First-principles data

Calculations on RbSb(BF4)F3 (P213) (gap: HSE06, wavelength: 193, thickness: 500) with r2SCAN with independent particles and HSE06's gap, at long wavelengths yield an index of refraction n(λ → ∞) at the independent-particle level of 1.46 and a long-wavelength birefringence in the independent-particle approximation of 0.000.
Calculations on monoclinic NaSbO2 (C2/c, #15) with HSE06 hybrid DFT yield an ε(0) of 11.
Calculations on Zn2AlSbTe2 (Imm2) with r2SCAN+rVV10 yield a magnetic moment per atom of 0.0 Bohr magnetons per atom.
With r2SCAN+rVV10 with independent particles and HSE06's gap, at long wavelengths, we obtain for monoclinic B2S3 (P21/c, #14) a long-wavelength birefringence in the independent-particle approximation of 0.612 and an index of refraction n(λ → ∞) at the independent-particle level of 2.19.
With r2SCAN meta-GGA, we obtain for tetragonal Rh2RbP2 (I4/mmm, #139) a minimum eigenvalue of the electron-phonon resistivity tensor ρe-ph at 300 K of 13.86 μΩ·cm, a maximum-to-minimum directional resistivity ratio of 20.67, a phonon contribution to the resistivity at 77 K (Ziman formula, r2SCAN meta-GGA) of 2.43 μΩ·cm, a phonon-limited temperature coefficient of resistivity α (r2SCAN, 300 K) of 0.391 % per K, a Drude mean free time of electrons at 300 K from the r2SCAN functional of 20.4 fs and a ħω_p (r²SCAN) of 3.44 eV.
Calculations on rhombohedral AlBe2LiC2 (R3m, #160) with r2SCAN meta-GGA yield a theoretical density of 2.54 g cm⁻³, an E_compound − E_competing phases of 141 meV per atom and an energy of cohesion of 4.79 eV atom⁻¹.
Calculations on monoclinic NbOI2 (C2, #5) with optB86b-vdW yield a volume of 27 A^3/atom.
Calculations on hexagonal BaOHCl (P63mc, #186) with r2SCAN+rVV10, for one domain at 0 K yield an unsigned longitudinal piezoelectric modulus d in the c direction of 3.1 pC/N.
With r2SCAN meta-GGA, we obtain for Hf6RuSb2 (P-62m) a theoretical density of 12.45 g cm⁻³, an E_compound − E_competing phases of 13 meV per atom, an energy of cohesion of 6.05 eV atom⁻¹ and a density of states at the Fermi level of 0.63 per eV per atom.
With r2SCAN meta-GGA, we obtain for orthorhombic BeWPaB (P212121, #19) (wavelength: 633, thickness: 10) a lowest plasma energy Ep over electric-field directions of 1.97 eV, an optical reflectivity at a wavelength of 633 nm of 59 %, a plasmonic quality factor −ε1/ε2 at 633 nm of 0.04, a lightness in CIE L*a*b* colour space of 81, a CIELAB a* of -1 and a b* of 3.
With r2SCAN meta-GGA, we obtain for tetragonal ZnMg4O5 (I4/mmm, #139) a volume of 9 A^3/atom.
Calculations on B2 CdSc (Pm-3m, #221) with r2SCAN+rVV10 yield a theoretical density of 6.06 g cm⁻³, an E_compound − E_competing phases of -65 meV per atom, an energy of cohesion of 3.10 eV atom⁻¹ and a density of states at the Fermi level of 0.80 per eV per atom.
With r2SCAN+rVV10, we obtain for orthorhombic GeS2 (Pmc21, #26) a calculated Kane energy EP of the lowest direct interband transition of 0.00 eV.
With r2SCAN meta-GGA, we obtain for tetragonal Bi2Hf (I4/mcm, #140) a magnetic moment per atom of 0.0 Bohr magnetons per atom.
With r2SCAN meta-GGA, we obtain for tetragonal InSbTe2 (P4/mmm, #123) a theoretical density of 6.60 g cm⁻³, an energy of cohesion of 2.57 eV atom⁻¹ and a density of states at the Fermi level of 0.344 per eV per atom.
With r2SCAN+rVV10, for the best-conducting or the mean polarisation, we obtain for trigonal Cd2Hf3B4 (P-3m1, #164) a lowest plasmon excitation energy (polarization-averaged or polarized along the best-conducting direction) of 18.50 eV.
With r2SCAN+rVV10, we obtain for monoclinic ZnAgRbTe2 (P21/c, #14) an E_form of -0.7 eV atom⁻¹.
With r2SCAN meta-GGA, we obtain for orthorhombic VBiCa2O6 (Cmcm, #63) a theoretical density of 4.39 g cm⁻³ and an energy of cohesion of 5.46 eV atom⁻¹.
Calculations on Na5In2S2 (Cmcm) with r2SCAN+rVV10 yield a volume of 24 A^3/atom.
Calculations on tetragonal Cd2Pd (P4/mmm, #123) with r2SCAN meta-GGA yield a theoretical density of 8.51 g cm⁻³ and a density of states at the Fermi level of 0.45 per eV per atom.
With r2SCAN with the coupling to phonons, we obtain for rhombohedral Au2Ra3 (R-3m, #166) a r2SCAN Sommerfeld coefficient of 4.07 mJ/(mol K²).
With r2SCAN meta-GGA, we obtain for tetragonal Sn4Co4Pa3Th (I-42m, #121) an E_form of -0.4 eV atom⁻¹.
With r2SCAN meta-GGA, we obtain for orthorhombic PtGeS (Pmn21, #31) an E_form of -0.6 eV atom⁻¹.
Calculations on tetragonal Ir2BaBP (I4mm, #107) with r2SCAN meta-GGA yield a theoretical density of 9.99 g cm⁻³, an energy of cohesion of 5.97 eV atom⁻¹ and a density of states at the Fermi level of 0.235 per eV per atom.
Calculations on orthorhombic Sn4Mo3Y2 (Immm, #71) with DFT (PBEsol) yield a charge-current spin polarization Pj (majority spin positive) of 0.0 %.
Calculations on pyrochlore TaNaO3 with r2SCAN meta-GGA yield a magnetic moment per atom of 0.0 Bohr magnetons per atom.
Calculations on cubic SnPdLuLi (F-43m, #216) with r2SCAN+rVV10 yield a me* of 0.56 m_e.
Calculations on orthorhombic VO2H (Pmn21, #31) with r2SCAN+D4 yield a volume of 8 A^3/atom.
With r2SCAN meta-GGA, we obtain for hexagonal AgI (P-6m2, #187) an optical dielectric constant of 6.12. In experiments on AgI (phase not stated), the electronic permittivity is 4.9 (optical dielectric constant).
With DFT (PBEsol), we obtain for cubic Cs3SbSe3 (P213, #198) a volume of 42 A^3/atom. In the lab, it shows a volume of 42.44 Å³/atom (diffraction).
Calculations on ZrS3 (P21/m) with r2SCAN meta-GGA yield an ε(0) of 10.
Calculations on Ca3MgPt2 (P21/m) with r2SCAN+rVV10, for the best-conducting or the mean polarisation (remark: above a zero of ε1 at 2.94 eV that is too damped to count) yield a lowest plasmon excitation energy (polarization-averaged or polarized along the best-conducting direction) of 9.77 eV.